Computed values

compound & symmetry & system & measured & theory & remark & result \\
\hline
AlNbO4 & P21 & (100) surface, 4.9 Å film & - & HSE06 & - & theoretical band gap 4.53 eV \\
AlBN$_{2}$(11$\bar{2}$0) & P3m1 & 4.3 Å thin film & - & HSE06 & - & theoretical band gap 3.12 eV \\
Ru$_{2}$WZr$_{3}$Si$_{3}$ & Amm2 & - & - & PET-OMat-S (machine-learned potential) & - & shear modulus (Hill average) 90.17 GPa; Young's modulus (Hill average) 232.4 GPa \\
ordered W$_{0.6}$Mo$_{0.4}$ & Fmmm & Nb$_\text{W}$ (next to 2 Mo and 6 W), 16.7% Nb-doped & - & LDA & - & density of states within about 0.4 eV of the Fermi level 0.531 states/eV per atom \\
Ga$_{2}$InPt$_{3}$La$_{3}$ & Amm2 & - & - & r²SCAN & - & density of states within about 0.4 eV of the Fermi level 0.617 states/eV per atom; energy of mixing from LaPtIn and LaPtGa in the P-62m structure 4.152 meV/atom \\
Zr$_{3}$Si$_{2}$(100) & P4/mbm & 3.6 Å thin film & - & PBE & - & surface energy 2.27 J/m2 \\
ordered Si$_{0.5}$Sn$_{0.5}$ & Imm2 & V$_\text{Sn}^{0}$ (site 3 of 3), 30 atoms per supercell & - & PBE & - & theoretical gap between filled and empty levels 0.000 eV \\
ordered Ga$_{1.5}$Al$_{0.5}$O$_{3}$ & Cm & V$_\text{O}^{0}$ (site 4 of 6), 30 atoms per supercell & - & PBE & - & mean outward shift of the defect site's first shell of neighbours -0.025 Å; largest shift of a host atom 0.352 Å \\
Si2GeSn & R3m & (11-20) surface, 4.1 Å film, hydrogen-capped & - & LDA & - & theoretical smallest direct gap 2.002 eV \\
NbScC$_{2}$(11$\bar{2}$0) & R$\bar{3}$m & 6.4 Å thin film & - & r²SCAN & - & surface energy 2.93 J/m2 \\
Cs$_{2}$FI & P4/mbm & - & - & GW (G₀W₀@PBE) & - & theoretical band gap 5.39 eV \\
InAlPAs & P3m1 & - & - & PET-OMat-S (machine-learned potential) & - & energy of formation -0.37 eV/atom \\
B3 ZnO & - & - & ZnO (P63mc): Young's modulus = 124 GPa (298 K), Poisson's ratio = 0.36 (polycrystal, 298 K); ZnO (hexagonal, P63mc): shear modulus = 45 GPa (polycrystal, 293 K) & SevenNet-0 (machine-learned potential) & - & shear modulus (Hill average) 35.83 GPa; Young's modulus (Hill average) 98.41 GPa; elastic constant C11 150.9 GPa; elastic constant C12 118.7 GPa; elastic constant C44 60.71 GPa; Poisson's ratio (Hill average) 0.373 \\
ZnPdMg$_{2}$(110) & P4/mmm & 6.8 Å thin film & - & PET-OMAD-S (machine-learned potential) & - & surface energy 1.00 J/m2 \\
BiI3 & - & sheet & - & PBE0@PBE & - & theoretical band gap 3.96 eV \\
ordered Cd$_{0.6}$Hg$_{0.4}$S & R3m & V$_\text{Cd}^{0}$ (site 3 of 3), 30 atoms per supercell & - & HSE06 & - & theoretical gap between filled and empty levels 0.000 eV \\
Si2CGe & R3m & - & - & GFN1-xTB (tight binding) & doubtful: it relaxed to a cell whose proportions differ from the given one's by over 8% & density of states within about 0.4 eV of the Fermi level 0.126 states/eV per atom \\
thenardite-type Ag$_{2}$SO$_{4}$(010) & - & 8.5 Å thin film & - & LDA & - & ionization energy 6.34 eV \\
AlGaCu$_{2}$O$_{4}$ & P$\bar{3}$m1 & V$_\text{Ga}^{0}$, 32 atoms per supercell, pure elements as reference & - & PBEsol & - & defect formation energy 6.77 eV \\
PbO & Pmn2$_{1}$ & two-dimensional structure, 3-layer & - & rev-vdW-DF2 & - & mean distance to the nearest neighbour 2.247 Å; height between the outermost atoms 14.99 Å; mean spacing of the layers 6.104 Å \\
Mg2Pb2SSe3 & P1 & neutral S vacancy (next to 3 Mg and 3 Pb), 32-atom cell & - & HSE06@PBE & - & theoretical widest gap near the Fermi level 0.772 eV; theoretical gap between filled and empty levels 0.772 eV \\
ordered Hf$_{0.8}$Zr$_{0.2}$N & I4/m & V$_\text{N}^{0}$ (next to 4 Hf and 2 Zr), 30 atoms per supercell & - & r²SCAN & - & density of states within about 0.4 eV of the Fermi level 0.314 states/eV per atom \\
MgZnSnGeO6 & R3 & - & - & RPBE & - & energy of formation -1.66 eV/atom \\
Hg2SeTe & P3m1 & - & - & PBE & - & energy of formation -0.16 eV/atom \\
alpha-Ta$_{2}$C(11$\bar{2}$0) & P$\bar{3}$m1 & 4.6 Å thin film & - & PBEsol & - & work function 3.71 eV \\
NiRbCl$_{3}$ & P6$_{3}$/mmc & - & ordered moment = 1.2 μB (for Ni, neutron diffraction) & PBE & - & largest spin moment on one atom 1.422 μB \\
rock-salt BaO(001) & - & 11.2 Å thin film & BaO (Fm-3m): ionisation energy = 5 eV (photoemission threshold) & rev-vdW-DF2 & - & ionization energy 3.32 eV \\
AlYN$_{2}$(11$\bar{2}$0) & P3m1 & 5.2 Å thin film & - & PBEsol & - & mean distance to the nearest neighbour 1.972 Å; distance between the film's outermost nuclei 3.898 Å; shortest distance between two atoms 1.806 Å \\
zinc-blende InN & - & - & InN (P63mc): volume = 15.39 Å³/atom (diffraction) & PBEsol+D3(BJ) & - & volume 15.2 Å³/atom \\
SnGeSe2 & P21/m & - & - & rVV10 & - & energy of formation -0.36 eV/atom \\
α-quartz SiO$_{2}$ & P3$_{1}$21 & V$_\text{Si}^{0}$, 27-atom host supercell, Si-rich regime & - & PET-OMat-S (machine-learned potential) & - & defect formation energy 15.92 eV \\
AlCu$_{2}$Co & R$\bar{3}$m & V$_\text{Cu}^{0}$, 36 atoms per supercell & - & vdW-DF-C09 & - & density of states within about 0.4 eV of the Fermi level 0.715 states/eV per atom; spin polarisation near the Fermi level -47.37 %; net spin moment of the cell 14.16 μB; largest spin moment on one atom 1.621 μB \\